1. orthorhombic Ti$_{3}$CoPd$_{2}$Ge$_{3}$ (space group Amm2), uniaxially strained by +1% along [001]: PBE unit-cell parameter a 3.714 angstrom, unit-cell parameter b 11.44 angstrom, c 6.445 angstrom, mass density 7.680 g/cm3, average nearest-neighbor distance 2.499 angstrom, shortest bond length from Ti to its first coordination sphere 2.641 angstrom
2. hexagonal SbB$_{2}$As$_{3}$ (space group P$\bar{6}$m2), +1% equibiaxial strain in (0001): PBE+D3(BJ) unit-cell parameter a 3.476 angstrom, c 24.26 angstrom, mass density 4.817 g/cm3, ε$_{⊥}$ (normal to the (0001) plane) -0.194 %
3. tetragonal Pd$_{3}$Bi$_{2}$AlI$_{2}$ (space group I$\bar{4}$m2), 4.5 GPa: PBE+D3(BJ) unit-cell parameter a 3.666 angstrom, c 27.12 angstrom, mass density 9.277 g/cm3, average nearest-neighbor distance 2.788 angstrom, shortest bond length from I to its first coordination sphere 3.063 angstrom, maximum distance from I to its first-shell neighbors 3.063 angstrom
4. orthorhombic Li$_{2}$Sn$_{2}$O$_{5}$ (space group Ccc2), uniaxially strained by +1.5% along [010]: PBEsol unit-cell parameter a 6.190 angstrom, unit-cell parameter b 16.88 angstrom, c 5.208 angstrom, mass density 4.045 g/cm3, average nearest-neighbor distance 1.938 angstrom, shortest bond length from Sn to its first coordination sphere 1.912 angstrom
5. ZrTi2VC4 (space group Pmmm), -3.6% biaxial strain in the (001) plane: PBE unit-cell parameter a 2.987 angstrom, unit-cell parameter b 4.252 angstrom, c 6.345 angstrom, mass density 5.893 g/cm3, average nearest-neighbor distance 2.112 angstrom, shortest bond length from Ti to its first coordination sphere 2.127 angstrom
6. monoclinic ordered CuAlSe$_{1.5}$Te$_{0.5}$ (space group C2): PBE unit-cell parameter a 12.71 angstrom, unit-cell parameter b 5.766 angstrom, c 5.773 angstrom, mass density 4.777 g/cm3, average nearest-neighbor distance 2.460 angstrom, interaxial angle β in the conventional cell 116.3 degrees
7. La2TiVO6 (space group Fm-3m): LDA unit-cell parameter a 7.681 angstrom, mass density 6.928 g/cm3, average nearest-neighbor distance 2.073 angstrom
8. rhombohedral K$_{4}$HgAs$_{2}$ (space group R$\bar{3}$m): PBEsol unit-cell parameter a 5.713 angstrom, c 27.71 angstrom, mass density 3.223 g/cm3, average nearest-neighbor distance 2.980 angstrom [experimental value: a = 5.763, c = 27.696 Å (diffraction)]
9. hexagonal lithium indium oxide (LiInO$_{2}$) (space group P$\bar{6}$m2), under a pressure of 4 GPa, starting symmetry P$\bar{6}$m2: PBE unit-cell parameter a 3.682 angstrom, c 4.198 angstrom, mass density 5.181 g/cm3, average nearest-neighbor distance 2.099 angstrom, minimum In–neighbor distance d$_{min}$ 2.099 angstrom
10. monoclinic scandium(III) telluride (Sc$_{2}$Te$_{3}$) (space group C2/c), +2% equibiaxial strain in (001): PBEsol (remark: doubtful) unit-cell parameter a 9.927 angstrom
11. CsGaOSe (space group Pmm2): PBEsol unit-cell parameter a 3.405 angstrom, unit-cell parameter b 4.039 angstrom, c 7.262 angstrom, mass density 4.948 g/cm3, average nearest-neighbor distance 2.287 angstrom
12. hexagonal ordered Sn$_{0.5}$Ge$_{0.5}$ (space group P6$_{3}$/mmc): LDA unit-cell parameter a 3.863 angstrom, c 7.074 angstrom, mass density 6.949 g/cm3, average nearest-neighbor distance 2.847 angstrom
13. wurtzite aluminum arsenide: PBEsol unit-cell parameter a 4.011 angstrom, c 6.591 angstrom, mass density 3.685 g/cm3, average nearest-neighbor distance 2.459 angstrom, minimum Al–neighbor distance d$_{min}$ 2.459 angstrom [experimental value: AlAs (cubic, F-43m): density = 3.76 g/cm³ (300 K)]
14. Sn3SiO8 (space group P2/m): PBE unit-cell parameter a 4.654 angstrom, unit-cell parameter b 3.124 angstrom, c 9.407 angstrom, mass density 6.221 g/cm3, average nearest-neighbor distance 1.957 angstrom, interaxial angle β in the conventional cell 91.14 degrees
15. trigonal ordered Ga$_{0.5}$Al$_{0.5}$As$_{0.5}$Sb$_{0.5}$ (space group P3m1), 4 GPa: PBEsol unit-cell parameter a 4.081 angstrom, c 26.95 angstrom, mass density 5.014 g/cm3, average nearest-neighbor distance 2.478 angstrom
16. tetragonal Sr$_{2}$TiSnO$_{6}$ (space group I4/m), uniaxially strained by +1.6% along [001]: PBEsol unit-cell parameter a 5.558 angstrom, c 8.158 angstrom, mass density 5.769 g/cm3, average nearest-neighbor distance 2.096 angstrom, shortest bond length from Sn to its first coordination sphere 2.048 angstrom, maximum distance from Sn to its first-shell neighbors 2.087 angstrom
17. WMo4As4P (space group Cm): PBEsol unit-cell parameter a 14.39 angstrom, unit-cell parameter b 3.292 angstrom, c 6.601 angstrom, mass density 9.604 g/cm3, average nearest-neighbor distance 2.488 angstrom, interaxial angle β in the conventional cell 96.59 degrees
18. D022 titanium trialuminide, -3% equibiaxial strain in (001): PBEsol unit-cell parameter a 3.706 angstrom, c 8.661 angstrom, mass density 3.596 g/cm3, average nearest-neighbor distance 2.621 angstrom, shortest bond length from Al to its first coordination sphere 2.621 angstrom, maximum distance from Al to its first-shell neighbors 2.850 angstrom [experimental value: unstrained TiAl3 (tI8, I4/mmm): a = 3.84, c = 8.596 Å; unstrained TiAl3 (I4/mmm): density = 3.35 g/cm³]
19. Na2TaBiO6 (space group Fm-3m), at 12 GPa: PBEsol unit-cell parameter a 7.896 angstrom, mass density 7.176 g/cm3, average nearest-neighbor distance 2.112 angstrom, average Bi-site bond length (6 nearest neighbors) 2.017 angstrom
20. Ga7P4Sb3 (space group Cm), -0.75% biaxial strain in the (001) plane: PBE unit-cell parameter a 13.52 angstrom, unit-cell parameter b 4.078 angstrom, c 12.33 angstrom, mass density 4.800 g/cm3, average nearest-neighbor distance 2.439 angstrom, shortest bond length from Sb to its first coordination sphere 2.602 angstrom
21. CdSc2Te4 (space group I-4), -4.5% uniaxial strain along [001]: r2SCAN unit-cell parameter a 6.522 angstrom, c 12.19 angstrom, mass density 4.564 g/cm3, average nearest-neighbor distance 2.804 angstrom, shortest bond length from Cd to its first coordination sphere 2.855 angstrom, maximum distance from Cd to its first-shell neighbors 2.855 angstrom
22. tetragonal KNaFeF$_{4}$ (space group I4mm), uniaxially strained by +1% along [001]: PBEsol unit-cell parameter a 4.120 angstrom, c 12.22 angstrom, mass density 3.106 g/cm3, average nearest-neighbor distance 2.128 angstrom, shortest bond length from K to its first coordination sphere 2.447 angstrom, maximum distance from K to its first-shell neighbors 2.929 angstrom
23. monoclinic InGaAlP$_{3}$ (space group Cm), uniaxially strained by +0.5% along [010]: PBEsol unit-cell parameter a 13.10 angstrom, unit-cell parameter b 3.969 angstrom, c 5.583 angstrom, mass density 3.850 g/cm3, average nearest-neighbor distance 2.386 angstrom, shortest bond length from In to its first coordination sphere 2.520 angstrom
24. FeHfF7 (space group P21/m): PBE+U unit-cell parameter a 5.442 angstrom, unit-cell parameter b 5.499 angstrom, c 8.792 angstrom, interaxial angle β in the conventional cell 98.10 degrees
25. tetragonal WO$_{2}$Cl (space group P4/mmm), +0.8% equibiaxial strain in (001): LDA (remark: doubtful) unit-cell parameter a 3.776 angstrom
26. HfSiC2 (space group P3m1): PBEsol unit-cell parameter a 3.354 angstrom, c 5.318 angstrom, mass density 7.390 g/cm3, average nearest-neighbor distance 1.945 angstrom, shortest bond length from Hf to its first coordination sphere 2.071 angstrom, maximum distance from Hf to its first-shell neighbors 2.226 angstrom
27. MoReS4, sheet: LDA unit-cell parameter a 3.067 angstrom, unit-cell parameter b 5.423 angstrom, average nearest-neighbor distance 2.373 angstrom, separation of the outermost nuclei along the surface normal 3.295 angstrom
28. quartz (silica) (space group P3$_{1}$21), +1% equibiaxial strain in (11$\bar{2}$0): PBE unit-cell parameter a 5.054 angstrom, c 5.562 angstrom, mass density 2.447 g/cm3, average nearest-neighbor distance 1.624 angstrom, shortest bond length from O to its first coordination sphere 1.624 angstrom, maximum distance from O to its first-shell neighbors 1.627 angstrom [experimental value: unstrained SiO2 (quartz, P3121): a = 4.916, c = 5.405 Å; unstrained SiO2 (α-quartz, P3221): density = 2.648 g/cm³ (calculated from cell)]
29. rhombohedral PbFe$_{2}$SnO$_{6}$ (space group R3), uniaxially strained by -0.8% along [0001]: PBEsol unit-cell parameter a 5.396 angstrom, c 13.99 angstrom, mass density 7.537 g/cm3, average nearest-neighbor distance 2.005 angstrom, shortest bond length from Pb to its first coordination sphere 2.417 angstrom, maximum distance from Pb to its first-shell neighbors 2.584 angstrom
30. HfZr2TiO8 (space group I-4): PBE unit-cell parameter a 5.059 angstrom, c 10.54 angstrom, mass density 6.611 g/cm3, average nearest-neighbor distance 1.984 angstrom, shortest bond length from Ti to its first coordination sphere 1.863 angstrom, maximum distance from Ti to its first-shell neighbors 1.863 angstrom
31. hcp copper (space group P6$_{3}$/mmc), +1.2% equibiaxial strain in (11$\bar{2}$0): PBEsol unit-cell parameter a 2.540 angstrom, c 4.168 angstrom, mass density 9.165 g/cm3, average nearest-neighbor distance 2.497 angstrom, shortest bond length from Cu to its first coordination sphere 2.497 angstrom, maximum distance from Cu to its first-shell neighbors 2.546 angstrom [experimental value: unstrained Cu (phase not stated): density = 8.96 g/cm³ (cubic)]
32. orthorhombic Tb$_{2}$Mn$_{3}$Zn$_{9}$ (space group Cmcm): PBE unit-cell parameter a 13.00 angstrom, unit-cell parameter b 7.872 angstrom, c 9.285 angstrom